First-principles data

trigonal Cd4HgTe6Zn (P3m1), ε_[0001] = +1%, uniaxial by DFT (r2SCAN) → E_strain 0.590 meV/atom, uniaxial stress (+ tensile, − compressive) 0.602 GPa
orthorhombic AgTi2Zr2 (Cmmm) by PET-OMat-S (machine-learned potential) → bulk modulus B0 90 GPa
tetragonal Mg5Zr3 (I4/mmm), (001) plane strained biaxially by -4.5%, remaining dimensions unchanged by EAM (force field) → E_strain 66.63 meV/atom, average in-plane normal stress (+ tensile, − compressive) -12.42 GPa
orthorhombic AgCuNiSn (Pmmm) by rVV10 → D(E) averaged from about 0.2 eV below to about 0.2 eV above EF 0.476 states/eV per atom, mean Fermi velocity ⟨vF⟩ 6.486 10⁵ m/s
anti-CdCl2-type Cs2O, +3% (0001) biaxial strain by DFT (PBEsol) (remark: without LO-TO splitting) → highest optical phonon frequency at Γ 265 cm-1
C10H18Br2N4S2Sn (P-1) by rVV10 (remark: doubtful: the cell isn't fully relaxed) → calculated band gap Eg 3.15 eV
C40 Si2Ti, +1% (10-10) biaxial strain by PET-MAD-S 1.6 (machine-learned potential) → atomic volume 14.1 Å3/atom; vs observed: unstrained Si2Ti (Fddd): volume 14.14 Å³/atom (diffraction)
TiPtS2Se2 (P-3m1), on the lattice of TiSnS2Se2 by r2SCAN+rVV10 → calculated direct band gap 0.288 eV
triclinic C4H5BrN2O (P-1), -1% (001) biaxial strain by r2SCANh → calculated direct band gap 5.010 eV
monoclinic Al7Co2Nb2Ta (Cm), ε_[010] = +1.5%, uniaxial by DFT (r2SCAN) → lattice parameter along the a axis 13.45 Å, b lattice parameter 5.487 Å, cell parameter along the c axis 4.880 Å, ρ 6.222 g/cm³, avg. NN distance rNN 2.632 Å, smallest first-neighbour distance of tantalum 2.647 Å
monoclinic Ag3Cu3Sb2Sn2 (Pm) by PET-OMat-S (machine-learned potential) → atomic volume 20.0 Å3/atom
Y3ScO6 (R3), +1.6% uniaxial strain along [0001], other dimensions held by DFT (PBEsol) (remark: doubtful) → electron effective mass m* 1.69 m_e
orthorhombic Co5Ni (Cmmm) by DFT (PBEsol) → D(E) averaged from about 0.2 eV below to about 0.2 eV above EF 1.108 states/eV per atom, near-EF spin polarization -72.85 %, Hill shear modulus 115.7 GPa, VRH Young's modulus 299.2 GPa, largest atomic spin magnetic moment 1.679 μB, isotropic Poisson ratio (VRH) 0.293
hexagonal B2InN3 (P63/m), external pressure of 1 GPa by optB88-vdW → atomic volume 11.0 Å3/atom
tetragonal Al8Fe4Hf (I4/mmm), external pressure of 5 GPa by MACE-MPA-0 (machine-learned potential) → Hill shear modulus 94.37 GPa, VRH Young's modulus 236.3 GPa, elastic constant C11 321.9 GPa, elastic constant C12 51.26 GPa, elastic constant C13 84.05 GPa, elastic constant C33 351.7 GPa
tetragonal Se2TeZn3 (I-4m2), ε_[100] = +3%, uniaxial by DFT (r2SCAN) → hole effective mass (harmonic mean over directions) 0.269 m_e, median energy of optical excitations 5.422 eV, E_strain 4.873 meV/atom, uniaxial stress (+ tensile, − compressive) 2.116 GPa
triclinic MnC18N5H16O4 (P-1), ε_[001] = +3%, uniaxial by rVV10 → atomic volume 9.7 Å3/atom; vs observed: unstrained MnC18N5H16O4 (P-1): volume 9.96 Å³/atom (296 K, diffraction)
rhombohedral GeMgO3 (R32) by DFT (PBEsol) (remark: doubtful) → hole effective mass (harmonic mean over directions) 2.498 m_e
trigonal BaO6PbTe (P312) by DFT (PBEsol) → electron effective mass m* 0.45 m_e
rhombohedral AsBGa4N4 (R3m), external pressure of 1 GPa by DFT (r2SCAN) → D(E) averaged from about 0.2 eV below to about 0.2 eV above EF 0.111 states/eV per atom
BiHf5N4 (C2/m) by PET-OMat-S (machine-learned potential) (remark: without LO-TO splitting) → highest optical phonon frequency at Γ 655 cm-1
hexagonal NTa (P-62m), under uniaxial strain of +3% in the [1-100] direction, other dimensions fixed by hybrid DFT (HSE06) → calculated band gap Eg 0.00 eV; vs observed: unstrained NTa (ε, hexagonal, P-62m): band gap 0 eV (a metal, no gap)
rhombohedral CrMn3Ta2 (R-3m), 120° spin configuration by DFT (LDA) (remark: doubtful) → D(E) averaged from about 0.2 eV below to about 0.2 eV above EF 1.722 states/eV per atom, relative total energy (ferromagnetic start = 0) -0.002 meV per Mn atom
triclinic F5O2Pd (P1), ε_[001] = +2.4%, uniaxial by mBEEF → D(E) averaged from about 0.2 eV below to about 0.2 eV above EF 0.705 states/eV per atom